First-principles data

Experiment gives ZnSe (wurtzite, P63mc) at ambient pressure a band gap of 2.8 eV (300 K, direct). wurtzite zinc(II) selenide (P6$_{3}$mc) (at 2 GPa) was studied in mBJ, where its calculated band gap equals 3.03 eV.
Experimentally, unstrained CaO (Fm-3m) has a highest zone-centre phonon of 311 cm⁻¹. CaO (calcia) ([111] axis strained uniaxially by -1.6%) was studied in DFT (PBEsol) (remark: without LO-TO splitting), where its highest zone-center phonon frequency equals 283 cm⁻¹.
Within DFT (PBEsol), Mg2PI (R-3m) is found to have a calculated band gap of 0.82 eV.
Measurements on NaBr (Fm-3m) find a shear modulus of 11.6 GPa, a Young's modulus of 28 GPa (cubic, 293 K, polycrystal average from single-crystal data), a C11 of 38.7 GPa (rock-salt, single crystal, 293 K), a C12 of 10.01 GPa (cubic, single crystal, 300 K), a C44 of 9.7 GPa (rock-salt, single crystal, 293 K) and a Poisson's ratio of 0.264 (rock salt, 295 K, Hill average of single-crystal constants, ultrasonic pulse). Within DFT (PBEsol), rock-salt NaBr (Fm-3m) is found to have a shear modulus (Hill average) of 12.62 GPa, a Young's modulus (Hill average) of 31.90 GPa, an elastic constant C11 of 48.32 GPa, an elastic constant C12 of 9.67 GPa, an elastic constant C44 of 9.42 GPa and a Poisson's ratio (Hill average) of 0.264.
Experimentally, MgTe (P63mc) has a band gap of 3.49 eV (β, wurtzite, direct). Within SCAN, wurtzite MgTe (P63mc) is found to have a calculated smallest direct gap of 3.101 eV.
Within DFT (PBEsol), WNb (Pm-3m) (remark: doubtful) is found to have a mean Fermi velocity of 8.306 10⁵ m/s.
Experiment gives CdSe (P63mc) a volume of 28.05 Å³/atom (diffraction). Within DFT (PBEsol), rocksalt cadmium selenide is found to have a volume of 22.4 Å³ per atom.
Within revPBE, ScPb$_{3}$Se$_{4}$ (Pm-3m) (remark: doubtful) is found to have a density of states within about 0.4 eV of the Fermi level of 0.510 states/eV per atom.